Calculated properties

* K2CuAuC4 (space group P4/mmm), on the lattice of Rb2CuAuC4: DFT-HSE06 calculated smallest direct gap 2.992 eV
* Al2B2N3As (space group P3m1): r2SCAN+rVV10 density of states within about 0.2 eV of the Fermi level 0.110 states/eV per atom
* Pd3Au2AgPb2 (space group Amm2): MS-B86bl density of states within about 0.2 eV of the Fermi level 0.501 states/eV per atom
* Mn4NiC2As (space group P-6m2): mBEEF density of states within about 0.2 eV of the Fermi level 0.532 states/eV per atom, spin polarisation near the Fermi level -48.01 %, largest spin moment on one atom 2.659 μB
* chalcopyrite MgSiAs2, -1.5% biaxial strain in the (100) plane: r2SCAN0 calculated smallest direct gap 2.556 eV, median energy of the optical transitions 5.798 eV; vs experiment: unstrained MgSiAs2 (I-42d): band gap = 1.83 eV
* Ni2TiZrSi2 (space group P-4m2), on the lattice of ZrTiPt2Si2: N12 hole mass (harmonic mean over directions) 0.857 m_e, shear modulus (Hill average) 60.83 GPa, Young's modulus (Hill average) 144.4 GPa, elastic constant C11 163.8 GPa, elastic constant C12 27.45 GPa
* PbTa3 (space group I-42m), -3% biaxial strain in the (110) plane: SevenNet-l3i5 (machine-learned potential) volume 19.7 Å³/atom
* AlPt2 (space group I4/mmm): DFT-PBEsol transverse speed of sound in a polycrystal 2.105 km/s, elastic Debye temperature 290.0 K